Within r²SCAN, a monoclinic La2Ir2In(11-1) slab [C2/c] is found to have a work function φ of 3.2 eV. a rhombohedral TaSe(0001) slab [R-3m] was studied in r2SCAN+D4, where its work function φ equals 4.9 eV. The (10-14) surface of ScMg2Au3 [P-3m1] was studied in r²SCAN, where its work function φ equals 3.9 eV. Experiment gives Hf (P63/mmc) a work function of 3.9 eV (commercially pure, 0.2-3% Zr). a hcp hafnium(20-21) slab [P6_3/mmc] was studied in r2SCAN+rVV10, where its work function φ equals 3.9 eV. an orthorhombic Rh2Ge(210) slab [Pnma] was studied in r²SCAN, where its work function φ equals 4.8 eV. Within r²SCAN, a rhombohedral Zr2NiAl3(12-32) slab [R-3m] is found to have a work function φ of 3.9 eV. Within r²SCAN, a tetragonal Ta5GaSn2(001) slab [I4/mcm] is found to have a work function φ of 3.9 eV. Within r²SCAN, a cubic HgPb26(111) slab [Fm-3m] is found to have a work function φ of 3.9 eV. Measurements on TaC (Fm-3m) find a work function of 4.38 eV. The (100) surface of rock-salt TaC [Fm-3m] was studied in r²SCAN, where its work function φ equals 3.6 eV. Within GGA-PBEsol, a MnP-type rhodium monoarsenide(101) slab is found to have a work function φ of 5.0 eV. Within r²SCAN, a tetragonal tricobalt phosphide(310) slab [I-4] is found to have a work function φ of 4.3 eV. an orthorhombic Ca3Pd2Ga9(001) slab [Immm] was studied in r²SCAN, where its work function φ equals 3.4 eV. Within r²SCAN, a trigonal Ni2In3(0001) slab [P-3m1] (spin-unpolarized) is found to have a work function φ of 4.3 eV. Within r²SCAN, a monoclinic GaHf6N3(100) slab [P2_1/m] is found to have a work function φ of 3.9 eV. Within GGA-PBEsol, the (021) surface of TaBe [Cmcm] is found to have a work function φ of 5.0 eV. a D019 MoIr3(20-21) slab was studied in r²SCAN, where its work function φ equals 5.2 eV.